* PtY (Pm3̄m, No. 221): DFT-HSE06 volume per atom 21 Å^3/atom
* SbTaTi (I4/mmm, No. 139): DFT-HSE06 volume per atom 19 Å^3/atom
* CaGeTe2 (R-3m): DFT-PBEsol volume per atom 29 Å^3/atom
* LaNa₂S₃ScSe (Pm, No. 6), +1% biaxial strain parallel to (010): r2SCAN+rVV10 volume per atom 24 Å^3/atom
* CdPbSe₄Sn₂ (P2/m, No. 10), -0.8% biaxial strain parallel to (001): PET-OMAD-S (machine-learned potential) volume per atom 26 Å^3/atom
* Au₃KNa₂PSb (R3m, No. 160), +1.6% biaxial strain parallel to (0001): PET-OMat-S (machine-learned potential) volume per atom 26 Å^3/atom
* GeSiTa (P3₂12, No. 153): LAK volume per atom 16 Å^3/atom
* Hf₅Zn (P4/mmm, No. 123): DFT-HSE06 volume per atom 21 Å^3/atom
* Au₂Pt (P3̄m1, No. 164): vdW-DF-C09 volume per atom 16 Å^3/atom
* NbSi₄Ti₄V₃ (I4̄2m, No. 121): DFT-r2SCAN volume per atom 15 Å^3/atom
* Nb₂Ta₃V (R3̄m, No. 166): SevenNet-0 (machine-learned potential) volume per atom 18 Å^3/atom
* KNaCd2Bi2 (P4mm): r2SCAN+SOC volume per atom 32 Å^3/atom
* ordered Hf₀.₂₅Zr₀.₇₅S₀.₂₅Se₁.₇₅ (P3m1, No. 156): DFT (LDA) volume per atom 23 Å^3/atom
* CaMg₂O₈Sb₂ (P3̄, No. 147): DFT-HSE06 volume per atom 16 Å^3/atom
* AgAl₅NbTi (P4/mmm, No. 123): PET-OMat-S (machine-learned potential) volume per atom 16 Å^3/atom
* Cd₂OSe (P3m1, No. 156), pressure: 1 GPa: r2SCANh volume per atom 22 Å^3/atom
* ordered Sn₀.₅Ge₀.₅Se (Cm, No. 8): vdW-DF-cx volume per atom 25 Å^3/atom
* ordered AlP₀.₅As₀.₅ (P4̄m2, No. 115), -2.4% [001] uniaxial strain: GFN1-xTB (tight binding) volume per atom 21 Å^3/atom
* Ag₃LiSe₄Ti (P4̄3m, No. 215): SevenNet-l3i5+D3(BJ) (machine-learned potential) volume per atom 24 Å^3/atom
* ordered W₀.₂Mo₀.₈ (C2/m, No. 12): DFT-HSE06 volume per atom 16 Å^3/atom
* As₂KTa (I4̄2d, No. 122), +0.8% biaxial strain parallel to (001): DFT-PBEsol volume per atom 33 Å^3/atom
* ordered Hg₀.₂₅Mg₀.₇₅S₀.₇₅Se₀.₂₅ (R3m, No. 160): DFT-PBEsol volume per atom 24 Å^3/atom
* PtSiTi (P6₃mc, No. 186): PET-OMat-S (machine-learned potential) volume per atom 16 Å^3/atom
* CuTi (Pmma, No. 51): rMS-RPBEl volume per atom 14 Å^3/atom [experiment: CuTi (P4/mmm): volume = 14.08 Å³/atom (diffraction)]
* CHf₂N₃Ti₂ (P4mm, No. 99): DFT-r2SCAN volume per atom 11 Å^3/atom
* BSb (P4₂/mnm, No. 136): DFT-HSE06 volume per atom 19 Å^3/atom
* Pt₃Sn₄ (C2/m, No. 12): DFT-r2SCAN volume per atom 21 Å^3/atom
* CuTe₂Y (P3̄m1, No. 164): WC volume per atom 25 Å^3/atom
* Ti4InSiN2 (P-6m2): mBEEF volume per atom 13 Å^3/atom
* RhTi (Cmmm, No. 65): PET-OMat-S (machine-learned potential) volume per atom 15 Å^3/atom [experiment: RhTi (P4/mmm): volume = 14.60 Å³/atom (diffraction)]
* ordered Mg₀.₅Cd₀.₅PbP₂ (I4̄, No. 82): DFT-PBEsol volume per atom 26 Å^3/atom
* GaOSc₃ (Pm3̄m, No. 221): vdW-DF3-opt2 volume per atom 16 Å^3/atom